DFT results

Formula  Space group  System  Method  Remark  Result  measured
La4O4Se2S  Amm2  -  r2SCAN+rVV10  -  energy of formation -3.17 eV/atom  -
BaBi$_{2}$O$_{4}$  C2/m  (6 0 $\bar{1}$) face  r²SCAN  -  surface energy 0.15 J/m2  -
RbKSn$_{2}$O$_{3}$  R$\bar{3}$m  -  r2SCAN+rVV10  -  bulk modulus 33 GPa  -
NaZnGe  Imm2  -  linear response in PBEsol  -  electron-phonon coupling λ 0.75  -
AlN  F$\bar{4}$3m  carriers: electrons  HSE06 with spin-orbit coupling where it matters, at 300 K  -  density-of-states mass of the electrons in HSE06 0.77 mₑ  -
Na$_{2}$ZnSiO$_{4}$  Pc  -  AMSET without the carriers' screening of phonons (r2SCAN's bands fitted to HSE06's, with spin-orbit coupling)  -  mobility of holes at 600 K by AMSET 0.0 cm²/(V s); peak power factor with holes at 600 K by AMSET 1.2 μW/(cm K²); Seebeck coefficient with 10¹⁹ holes per cm³ at 600 K by AMSET 598 μV/K; peak figure of merit with holes at 600 K for an assumed lattice 0.07; mobility of holes at 600 K by AMSET along the second-best axis 0.0 cm²/(V s); rate at which polar phonons scatter holes in the pure crystal at 600 K 745.1 per ps  -
Sr$_{2}$IrO$_{4}$  I4/mmm  -  time-dependent r2SCAN  -  main peak of electron energy loss by TDDFT 32.2 eV  -
HfGeO$_{3}$  R$\bar{3}$  -  derived from AMSET without the carriers' screening of phonons (r2SCAN's bands fitted to HSE06's, with spin-orbit coupling), and from the phonons' Boltzmann equation (r2SCAN+rVV10)  -  peak figure of merit with holes at 900 K for the lattice scaled from 300 K 0.071  -
AcRh$_{2}$Sn$_{2}$  P4/nmm  (1 0 0) face  r²SCAN  -  work function 3.91 eV  -
Pd5AlSb  P4/mmm  -  r2SCAN, with independent particles  -  film's extinction coefficient k at 365 nm 2.63; film's refractive index n at 365 nm 1.60  -
RuSi$_{4}$P$_{4}$  P1  -  r²SCAN  -  calculated least direct gap 1.97 eV  -
Al$_{8}$BC$_{5}$  R$\bar{3}$m  -  linear response in r2SCAN  -  electron-phonon coupling λ 0.31  -
SmCuSb$_{2}$  P4/nmm  (1 1 2) face  r²SCAN  -  surface energy 0.81 J/m2  -
Hf2Pd3Zn  P-3m1  (11-20) surface  r²SCAN  -  surface energy 1.57 J/m2  -
TbS  Pm$\bar{3}$m  -  GGA-PBEsol  4f moments left out  net moment 0.00 μB/atom  -
RhPb2  I4/mcm  (110) surface  r²SCAN  -  surface energy 0.49 J/m2  -
AlOF  Pnma  -  the Bethe-Salpeter equation for an X-ray absorption spectrum (on r2SCAN's bands)  -  cross-section at the first peak of the O K edge by the Bethe-Salpeter equation 1.56 Mb  -
gamma-Fe2SiO4  Fd-3m  -  r2SCAN+U  the magnetic order is undecided  lead of parallel spins over the best other order -3 meV per magnetic atom  -
Nb$_{3}$C$_{2}$  Fddd  -  r²SCAN  -  net moment 0.00 μB/atom  -
Ta$_{2}$W  I4/mmm  -  r2SCAN+rVV10  -  shear modulus 65 GPa; Young's modulus 179 GPa  -
AuAlSiO$_{4}$  R3c  -  r2SCAN, of the electrons alone, at long wavelengths  -  birefringence 0.078; refractive index 1.591  -
C$_{6}$Te$_{2}$F$_{12}$  P2$_{1}$/c  -  r2SCAN with the gap of HSE06, with independent particles  -  film's extinction coefficient k at 193 nm 0.21; film's refractive index n at 193 nm 2.41  -
Sc2HgO4  Fd-3m  -  r2SCANh  -  electronic permittivity 4.55; lowest optical vibration at Γ 81 cm⁻¹; highest vibration at Γ, with the longitudinal shift 646 cm⁻¹  -
BeSO$_{4}$·4H$_{2}$O  I$\bar{4}$c2  -  HSE  -  calculated band gap 7.41 eV  -
ZnAlSbTe  R3m  gap: own, wavelength: 589, thickness: 500  r2SCAN with independent particles and r2SCANh's gap  -  spread of the onset of absorption between polarisations 0.36 eV; absorption coefficient at 589 nm 0.00 per μm; limiting solar efficiency of a film 500 nm thick 13.8 %; electronic permittivity by independent particles 8.37  -
K$_{2}$SnBi  P2$_{1}$/m  -  r²SCAN  -  bulk modulus 17 GPa  -
Y$_{4}$BiTe$_{3}$  Pm$\bar{3}$m  -  a calculation of the electrons' pair interaction (RPA screening on LDA's bands)  -  screened Coulomb repulsion μ 0.24  -
monoclinic ZnWO$_{4}$  -  temperature: 300  HSE  -  lattice thermal conductivity along c at 300 K by the Boltzmann equation in HSE06 5.44 W/(m K)  thermal conductivity 4.54 W/(m K) (along c, 300 K, steady-state longitudinal heat flow)
SrCuSF  P4/nmm  -  r2SCAN+rVV10  -  shear modulus 39 GPa; Young's modulus 101 GPa  -
BaGa(BO$_{3}$)F$_{2}$  P6$_{3}$/m  -  r²SCAN  -  shear modulus 43 GPa; Young's modulus 109 GPa  -
MnFeCo$_{2}$  P4/mmm  -  r2SCAN, from the optical spectrum  -  plasma energy of the free electrons 4.49 eV  -
Ba$_{5}$Bi$_{3}$O  I4/mcm  -  HSE  -  calculated band gap 0.44 eV  -